DFT results

compound & space group & case & theory & result & expt. \\
\hline
eta-carbide-type OPd2Zr4 & - & (331) surface & PBEsol & surface energy per unit area 1.94 J/m2 & - \\
Cu3PSe2S2 & C2 & temperature: 300 & Boltzmann equation in r2SCAN & directionally averaged lattice contribution to the thermal conductivity at 300 K (DFT, r2SCAN) 3.01 W m-1 K-1; lowest directional κL at 300 K (r2SCAN, phonon BTE) 2.77 W m-1 K-1; lattice thermal conductivity anisotropy ratio κ_max/κ_min at 300 K (BTE, r2SCAN) 1.21; r2SCAN Boltzmann-equation mean phonon linewidth relative to frequency at 300 K 3.91 %; fraction of the phonon thermal conductivity carried by interband tunneling at 300 K (r2SCAN BTE) 3.81 % & - \\
η-AuSn4 & Ccce & - & Eliashberg theory (on r2SCAN's linear response, with PBEsol's spin-orbit correction) & clean-limit coherence length (r2SCAN, with any SOC correction) 194 nm; electron–phonon coupling constant times mean square phonon energy (r2SCAN, including any spin–orbit correction) 66 meV²; ω_log (r2SCAN, with any SOC correction) 7.1 meV & - \\
Ag2CuGaO4 & P2/m & - & r2SCAN+U & calculated smallest direct gap 0.79 eV & - \\
monoclinic Au3O6Pb & C2/m & - & r2SCAN & shear modulus μ 30 GPa; tensile modulus 80 GPa & - \\
tetragonal AgAlCd2Se4 & I-42m & - & r2SCAN+rVV10 & r2SCAN-BTE phonon thermal conductivity at 300 K, maximised over all directions 1.67 W m-1 K-1 & - \\
tetragonal Te4V & P4/mcc & - & r2SCAN+rVV10 & crystal density 6.32 g/cm³; formation energy with respect to competing phases 88 meV atom⁻¹; cohesive energy (E_coh) 3.20 eV/atom & - \\
hexagonal AlC2Nb3 & P6_3/mmc & - & rev-vdW-DF2 & average volume per atom 13.4 A^3/atom & - \\
rhombohedral Sb2Se2Te & R3m & - & HSE06+D3 & average volume per atom 26.9 A^3/atom & volume 28.79 Å³/atom (diffraction) \\
tetragonal FeGa2Mn & I4/mmm & (100) surface & r2SCAN & WF 4.56 eV & - \\
orthorhombic ClCs3S & Pnma & (100) surface & r2SCAN & surface energy per unit area 0.15 J/m2 & - \\
trigonal LaO6RhTe & P-31c & - & r2SCAN+rVV10 & r2SCAN-BTE phonon thermal conductivity at 300 K, maximised over all directions 8.32 W m-1 K-1 & - \\
normal spinel magnesium aluminate & - & - & r2SCAN & average volume per atom 9.4 A^3/atom & volume 9.42 Å³/atom (diffraction) \\
triclinic B3Li2Mn3O9 & P1 & - & r2SCAN+U & E_f -2.37 eV/atom & - \\
orthorhombic copper(II) sulfide & - & - & linear response in r2SCAN & electron-phonon coupling strength 0.35 & - \\
tetragonal B3Ni5 & I4/mcm & (103) surface, spin polarization neglected & r2SCAN & surface energy per unit area 2.29 J/m2 & - \\
tetragonal AsIrLa & I4_1md & - & PBEsol & shear modulus μ 35 GPa; tensile modulus 97 GPa & - \\
TiGe2O6 & P42/mnm & temperature: 300 & Boltzmann equation in r2SCAN+U+rVV10 & average lattice thermal conductivity at 300 K (dispersion-corrected r2SCAN+U) 21.2 W m-1 K-1; r2SCAN+U BTE phonon thermal conductivity κph in the direction of poorest heat conduction at 300 K 19.43 W m-1 K-1; κL,max/κL,min at 300 K from the r²SCAN+U phonon BTE 1.28; average frequency-normalised phonon broadening at 300 K from r2SCAN+U Boltzmann transport calculations 1.39 %; relative contribution of phonon coherences to the lattice thermal conductivity at 300 K (BTE, r2SCAN+U) 3.30 % & - \\
trigonal ZnRe2O8 (zinc perrhenate) & P-3m1 & - & vdW-DF3-opt2 & crystal density 5.33 g/cm³; formation energy with respect to competing phases -77 meV atom⁻¹ & ZnRe2O8 (phase not stated): density 5.46 g/cm³ \\
hexagonal Ge3Sc5 & P6_3/mcm & - & r2SCAN & crystal density 4.57 g/cm³; formation energy with respect to competing phases -107 meV atom⁻¹; cohesive energy (E_coh) 4.89 eV/atom; density of states at the Fermi level 0.55 per eV per atom & - \\
rhombohedral P2SrZr & R-3m & - & HSE06 & calculated band gap Eg 0.00 eV & - \\
cubic Ba3O12Ta4 & Im-3m & - & Eliashberg theory (on r2SCAN's linear response, with PBEsol's spin-orbit correction) & γ (r2SCAN, with SOC correction if any) 10.02 mJ/(mol K²); superconducting transition temperature from anisotropic Eliashberg theory in r2SCAN, including any correction for spin-orbit coupling 0.0 K; electron-phonon coupling strength 0.21; Tc from the isotropic Eliashberg equations using r2SCAN with any SOC correction applied 0.0 K; electron–phonon coupling constant times mean square phonon energy (r2SCAN, including any spin–orbit correction) 498 meV²; logarithmic average phonon frequency ω_log 37.6 meV & - \\
hexagonal N3PTi4 & P6_3/mmc & (10-11) surface & r2SCAN & surface energy per unit area 1.90 J/m2 & - \\
rippite (KNbO7Si2) & - & - & HSE06 & calculated band gap Eg 5.39 eV & - \\
monoclinic InSe2 & C2/m & - & r2SCAN+rVV10 & frequency of the lowest-lying optical mode 29 cm-1; highest Γ-point phonon frequency including LO–TO splitting 264 cm-1 & - \\
tetragonal Ba8Bi4O3 & I4/mmm & - & r2SCAN+rVV10 & average volume per atom 35.0 A^3/atom & - \\
δ-aluminum oxyhydroxide & Pmn2_1 & - & Boltzmann equation in r2SCAN & fraction of the phonon thermal conductivity carried by interband tunneling at 300 K (r2SCAN BTE) 1.00 %; lattice thermal conductivity anisotropy ratio κ_max/κ_min at 300 K (BTE, r2SCAN) 1.78; lowest directional κL at 300 K (r2SCAN, phonon BTE) 22.58 W m-1 K-1; r2SCAN Boltzmann-equation mean phonon linewidth relative to frequency at 300 K 0.70 %; directionally averaged lattice contribution to the thermal conductivity at 300 K (DFT, r2SCAN) 29.25 W m-1 K-1 & thermal conductivity 10.9 W/(m K) (polycrystal, 295 K, time-domain thermoreflectance) \\
tetragonal CaCo2Si2 & I4/mmm & (105) surface, spin polarization neglected & r2SCAN & WF 3.26 eV & - \\
orthorhombic AlHf2NZr & Cmcm & (130) surface & r2SCAN & surface energy per unit area 1.92 J/m2 & - \\
scheelite-type scandium vanadate & I4_1/a & (101) surface & r2SCAN & surface energy per unit area 0.93 J/m2 & - \\
monoclinic ordered Rb0.8Na0.2TaO3 & Pm & - & r2SCANh & E_f -2.84 eV/atom & - \\
tetragonal BaFMnP & P4/nmm & (101) surface & r2SCAN & IP 3.89 eV & - \\